Computed values

monoclinic AsCaClO₂ (P2₁/m, #11) | GGA-PBEsol (remark: without LO-TO splitting) | maximum zone-center phonon frequency (no LO-TO splitting) 692 cm⁻¹
tetragonal vanadium molybdenum germanide (VMo₅Ge₂) (P4̄m2, #115) | HSE | enthalpy of formation -0.3 eV atom⁻¹
monoclinic indium gallium aluminum antimonide (InGaAl₂Sb₄) (Cm, #8) | PET-OMAD-S (machine-learned potential) | enthalpy of formation -0.1 eV atom⁻¹
high-pressure δ-O₅V₂ | GGA-PBEsol (remark: without LO-TO splitting) | maximum zone-center phonon frequency (no LO-TO splitting) 944 cm⁻¹; vs experimental value: O5V2 (layered O5V2 (PDF 41-1426), Pmmn): highest zone-centre phonon 996 cm⁻¹ (powder, operando Raman spectroscopy)
monoclinic GeMoO₂ (C2/m, #12), under biaxial strain of -1% in the (010) plane | GGA-PBEsol | lowest Γ-point phonon frequency excluding acoustic modes (imaginary reported as negative) 72.35 cm⁻¹
cubic Ru-Cu-Ti compound RuCuTi₂ (Fm3̄m, #225) | LDA (VWN) | average DOS within approximately ±0.2 eV of the Fermi level 0.826 states/eV per atom | ⟨vF⟩ 3.079 10⁵ m/s
In4AlAs5 (I-4m2) | HSE | enthalpy of formation -0.4 eV atom⁻¹
cubic gallium selenide (GaSe) (Fm3̄m, #225) | OFR2 | average DOS within approximately ±0.2 eV of the Fermi level 0.410 states/eV per atom | ⟨vF⟩ 9.781 10⁵ m/s
Sr3LaFe4C4 (I4mm) | GGA-PBEsol | lowest Γ-point phonon frequency excluding acoustic modes (imaginary reported as negative) 68.32 cm⁻¹
CdAg6Al (P-6m2) | DFT-LDA (remark: doubtful: it includes the strain energy of another functional's geometry) | enthalpy of formation -0.1 eV atom⁻¹
orthorhombic cesium lead bromide (CsPbBr₃) (Cmcm, #63), under biaxial strain of +3.6% in the (010) plane | r²SCAN | a 4.673 angstrom | unit-cell parameter b 13.98 angstrom | c 12.03 angstrom | mass density 4.902 g/cm³ | ⟨dNN⟩ 3.199 angstrom | minimum distance from Br to its nearest neighbors 3.072 angstrom; vs experimental value: unstrained CsPbBr3 (orthorhombic, Pnma): density 4.87 g/cm³ (300 K)
monoclinic Hg₂SSe₂TeZn₂ (Pm, #6) | r²SCAN+D4 (remark: doubtful: the gap is so narrow that the bands may be inverted) | direction-averaged hole mass mh (harmonic mean) 0.093 m₀
orthorhombic ordered Ta₀.₅Nb₀.₅Mo₄ (Cmmm, #65) | HSE12s | computed energy band gap 0.0 eV
monoclinic Cd-Ag-Zn compound Cd₂AgZn (Pm, #6) | PET-OMAD-S (machine-learned potential) | enthalpy of formation 0.0 eV atom⁻¹
rhombohedral vanadium lead oxide (VPbO₂) (R3̄m, #166), ε = +3% along [11̄00], all other strain components zero | PBEsol+DMFT | largest persistent d-electron local moment in the paramagnet 1.958 μB | maximum short-time (τ = 0) d-shell moment 2.170 μB
monoclinic AsCa₂O₇V (Cm, #8), +0.5% uniaxial deformation along [100] | GGA-PBEsol | volume per atom 14 Å³/atom
Ti2W2C3 (C2/m) | r²SCAN (remark: without LO-TO splitting) | maximum zone-center phonon frequency (no LO-TO splitting) 758 cm⁻¹
tetragonal Cr-Fe compound CrFe₄ (I4/mmm, #139) | PET-OMat-S (machine-learned potential) | volume per atom 11 Å³/atom
Ta2NbWO6 (R3) | r²SCAN | average DOS within approximately ±0.2 eV of the Fermi level 0.598 states/eV per atom
cubic Lu-Al compound LuAl (Pm3̄m, #221), ε = +1.6% along [001], all other strain components zero | SCAN+rVV10 | computed energy band gap 0.0 eV
Nb2AlC (R-3m), -1.5% biaxial strain in the (0001) plane | rMS-RPBEl | average DOS within approximately ±0.2 eV of the Fermi level 0.612 states/eV per atom | ⟨vF⟩ 3.900 10⁵ m/s
MgCu2SiTe3Se (Cm) | SevenNet-0 (machine-learned potential) | lowest Γ-point phonon frequency excluding acoustic modes (imaginary reported as negative) 47.88 cm⁻¹
tetragonal lanthanum copper oxide (LaCuO) (P4/nmm, #129), constrained to the LaAuO lattice | r²SCAN (remark: doubtful) | lowest Γ-point phonon frequency excluding acoustic modes (imaginary reported as negative) -70.38 cm⁻¹
BSb (P63mc) | PET-OMat-S+D3(BJ) (machine-learned potential) | volume per atom 18 Å³/atom